First-principles data

Task: estimate the PBEsol result for Co$_2$FePtNi$_4$Pd$_4$ (P1).
Answer: volumetric mass density 11.41 g/cm^3, mean distance to the closest neighbouring atom 2.536 Å, a 5.206 Å, lattice constant b 5.231 Å, lattice parameter c 6.333 Å and average of the 12 shortest interatomic distances from the Co site 2.607 Å

Task: estimate the HSE06 result for BaPt$_3$Cu$_2$ (P6/mmm) (+2.4% uniaxial strain parallel to [0001]).
Answer: density of states N(E) averaged over approximately E$_F$ ± 0.2 eV 0.215 states/eV per atom, E$_{strain}$ 5.623 meV atom⁻¹ and stress along the uniaxial loading direction (positive for tension) 4.214 GPa

Q: What does LDA give for MgY$_2$GaO (P4/mmm)?
A: The atomic volume is 18 Å^3/atom.

Experiment gives ZnV2O6 (C2) an optical gap of 2.09 eV (from a Tauc plot for an indirect gap, at an unstated temperature, by diffuse reflectance, on a powder).
Task: estimate the DD-r2SCANH result for ZnV$_2$O$_6$ (C2) (-3% uniaxial strain parallel to [100]).
Answer: calculated energy band gap 4.5 eV

Q: What does MS0 give for CoNiCu9Al (P3m1)?
A: The magnetic moment per atom is 0.1 Bohr magnetons per atom.

Task: estimate the optPBE-vdW result for La$_3$NbO$_7$ (Pnma) ((100) in-plane biaxial strain of -1.2%) (remark: doubtful).
Answer: electron effective mass 1.62 m_e

Q: What does r2SCAN give for Sr$_4$TiGeO$_8$ (Cmmm) (lattice parameters set to Sr$_4$SiGeO$_8$ values)?
A: The mean distance to the closest neighbouring atom is 2.046 Å and the average of the 6 shortest interatomic distances from the Ti site is 1.932 Å.

Q: What does GAM give for Ga$_2$AlN$_2$P (Imm2)?
A: The calculated energy band gap is 0.7 eV.